Simulation summary

BiKSeTe(11-20) (R3m), 6.6 Å slab | r²SCAN+D4 | E<sub>vac</sub> − E<sub>VBM</sub>: 4.51 eV
NaTlO2 (I41/amd), (101) surface, 12.8 Å film | LDA | electron affinity χ: 3.99 eV
Al<sub>3</sub>ZnPt<sub>4</sub> (I4/mmm) | sX-LDA | calculated electronic band gap: 0.00 eV
PtSnO<sub>4</sub>(110) (I4<sub>1</sub>md), 6.9 Å slab | PBEsol | E<sub>vac</sub> − E<sub>VBM</sub>: 6.56 eV
HgTi<sub>2</sub>Cl<sub>4</sub> (P-1), selenium on the chlorine site (Se<sub>Cl</sub>) (site 2 of 2), 1-in-16 replacement | LDA (remark: doubtful: a missing or small moment may come from starting with too little spin, or none) | net spin magnetization integrated over the cell: 0.000 μ_B | largest atomic spin magnetic moment: 0.000 μ_B
InZn<sub>7</sub>Ca<sub>2</sub> (C222), lithium on the zinc site (Li<sub>Zn</sub>) (site 3 of 5), 1-in-21 replacement | r²SCAN | ΔE<sub>sub</sub>: -0.06 eV
CaPtGe (P31m), neutral Ca-on-Pt antisite (next to 6 Ca and 3 Ge), 27-atom cell, from the pure elements | optB88-vdW (remark: doubtful: it includes the strain energy of another functional's geometry) | formation energy: 3.46 eV
TaGaBa<sub>4</sub>O<sub>8</sub> (Cmmm), rubidium on the barium site (Rb<sub>Ba</sub>) (site 1 of 2), doped with 12.5% rubidium | r²SCAN+D3(BJ)-ATM | net spin magnetization integrated over the cell: 1 μ_B | largest atomic spin magnetic moment: 0.234 μ_B
zircon-type VLuO<sub>4</sub>(100) (I4<sub>1</sub>/amd), 10.5 Å slab | PBEsol | calculated electronic band gap: 2.70 eV; vs expt.: bulk VLuO4 (I41/amd): band gap = 3.87 eV (luminescence excitation spectra)
AlCoMoTi (F-43m), niobium on the titanium site (Nb<sub>Ti</sub>), doped with 25% niobium | PBEsol+DMFT | maximum dynamically screened moment of a d shell in the paramagnetic state: 0.457 μ_B | highest instantaneous on-site magnetic moment of the d electrons: 1.734 μ_B
Mn2Au3Al (P4mm) | optB88-vdW (remark: doubtful: it includes the strain energy of another functional's geometry) | ΔH<sub>f</sub>: -0.11 eV/atom
BiCdS<sub>2</sub>Cl(010) (C2/m), 7.9 Å slab | HSE06 | E<sub>vac</sub> − E<sub>VBM</sub>: 6.75 eV
W<sub>3</sub>Ta<sub>3</sub>C<sub>2</sub>N<sub>4</sub> (P3m1), chlorine on the nitrogen site (Cl<sub>N</sub>) (site 3 of 4), 1-in-16 replacement | r²SCAN+rVV10 | electronic DOS in a window of about ±0.4 eV centered on the Fermi energy: 0.228 states/eV per atom
CdCs<sub>2</sub>AsH (P2<sub>1</sub>/m) | PET-OMat-S (machine-learned potential) | ΔH<sub>f</sub>: -0.32 eV/atom
TiO2 (P3121) | HSEsol | calculated widest band gap in the vicinity of the Fermi level: 4.961 eV | calculated energy of the lowest unoccupied state relative to the highest occupied state: 4.961 eV; vs expt.: TiO2 (TiO2(B)): band gap = 3.0 eV (n-type)
Al<sub>3</sub>PdRh<sub>2</sub>Zr<sub>3</sub>(10-10) (P-62m), 6.2 Å slab | rev-vdW-DF2 (remark: doubtful: it includes the strain energy of another functional's geometry) | specific surface energy: 2.23 J/m2
ZnMg<sub>4</sub>Ca<sub>2</sub>(0001) (R-3m), 7.4 Å slab | HSEsol (remark: doubtful) | work function Φ: 3.67 eV
TiSnS3Se (Imm2), (110) surface, 5.0 Å film | PBEsol | specific surface energy: 0.34 J/m2
rocksalt ZrN (Fm-3m), antimony on the zirconium site (Sb<sub>Zr</sub>), 1-in-16 replacement | r²SCAN | a: 4.607 Å | average distance from the dopant site to its 6 nearest neighbors: 2.319 Å | relative change in volume per atom: 1.381 %
SnCu<sub>2</sub>Br<sub>6</sub>, neutral antisite tin on the copper sublattice (Sn<sub>Cu</sub>) in a sheet, 36-atom host supercell, chemical potentials taken from the elemental phases | r²SCAN+D3(BJ) (remark: doubtful: it includes the strain energy of another functional's geometry) | formation energy: -0.44 eV
CuNi<sub>4</sub>(110) (I4/m), 3.9 Å slab | vdW-DF-cx | net spin moment: 0.55 μB per atom
ZrTa4C3 (P63/mmc), Hf substituting for Zr, 16.7% Hf | r²SCAN | electronic DOS in a window of about ±0.4 eV centered on the Fermi energy: 0.461 states/eV per atom
AlGaCu (P4/nmm) | HSE06 (remark: doubtful: it includes the strain energy of another functional's geometry) | ΔH<sub>f</sub>: -0.13 eV/atom
AlRhRuTi (F-43m), zinc on the aluminum site (Zn<sub>Al</sub>), 1-in-8 replacement | r²SCAN+SOC | electronic DOS in a window of about ±0.4 eV centered on the Fermi energy: 0.229 states/eV per atom